NaGe2VO6 (C2/c): calculated and measured properties

Volume. In the lab it is 11.60 Å³/atom (diffraction). Calculations give 11.38 Å³/atom with r²SCAN+rVV10, 11.58 Å³/atom with r²SCAN+U, 11.55 Å³/atom with DFT (r2SCAN) and 12.21 Å³/atom with PBE+U.

Néel temperature. Measurements give 18 K (from the magnetic susceptibility, on a powder). Calculations give 13 K with r²SCAN+U.

Curie-Weiss temperature. Measurements give -39 K (give or take 5, from the magnetic susceptibility, on a powder). Calculations give -16 K with r²SCAN+U.